Simulation summary

Hf2VNbN4 (#187)
functional: r²SCAN
electronic density of states near the Fermi level (within about 0.2 eV): 0.456 states/eV per atom

Ba2HfZrO6 (P4/mmm)
functional: GGA-PBE
average volume per atom: 15.0 Å³/atom

NaMn4O8 (R-3m)
functional: GGA-PBEsol
ΔHf: -1.81 eV per atom

ordered PbZr0.5Ti0.5O3 (#123), P = 6 GPa
functional: r2SCAN+rVV10
directionally averaged hole effective mass (harmonic mean): 0.444 m0

niobia (#10)
functional: r²SCAN
ΔHf: -2.86 eV per atom
experimental value: formation enthalpy = -454 kcal/mol, or -2.812 eV/atom (high-temperature form, 298 K)

ordered Mg2Sn0.5Si0.5O4 (#216)
functional: rigid-ion Morse (force field)
average volume per atom: 10.8 Å³/atom

TiMoS4 (#187), biaxially strained by -3% in the (0001) plane
functional: PBE+D3(BJ)
strain energy per atom: 26.82 meV atom⁻¹
mean in-plane normal stress in the tension-positive convention: -8.106 GPa

Ga2AlAs3 (#8), under uniaxial strain of -1.5% in the [100] direction
functional: MACE-MPA-0 (machine-learned potential)
average volume per atom: 23.4 Å³/atom

YAlO3 (R3m)
functional: GGA-PBEsol
average volume per atom: 12.1 Å³/atom
experimental value: YAlO3 (P63/mmc): volume = 12.34 Å³/atom (diffraction)

MnSe (P63/mmc)
functional: AM05
remark: not the ground state
electronic density of states near the Fermi level (within about 0.2 eV): 0.726 states/eV per atom
average Fermi velocity: 3.454 10⁵ m/s
DOS spin polarization near EF: -4.14 %
maximum local spin moment: 3.867 Bohr magnetons

cinnabar-type CdTe (P3121)
functional: bond-order (force field)
arithmetic mean of the Voigt and Reuss shear moduli: 13.33 GPa
aggregate Young's modulus Y (VRH): 35.54 GPa
energy difference ΔE with respect to the wurtzite phase: 225.3 meV atom⁻¹
Poisson's ratio νH in the Hill approximation: 0.333
polycrystalline longitudinal elastic wave velocity vl: 2.844 km/s
transverse elastic wave velocity in the polycrystal: 1.424 km/s
experimental value: CdTe (F-43m): shear modulus = 14.2 GPa, Poisson's ratio = 0.4; CdTe (zincblende, F-43m): Young's modulus = 37 GPa, longitudinal speed of sound = 3.4 km/s (300 K), transverse speed of sound = 1.7 km/s (300 K)

Tl3SbTe3 (#160)
functional: MACE-MPA-0 (machine-learned potential)
remark: doubtful: it relaxed to a cell whose proportions differ from the given one's by over 8%
lowest q = 0 optical phonon frequency ν_opt (minus sign if imaginary): 23.99 cm-1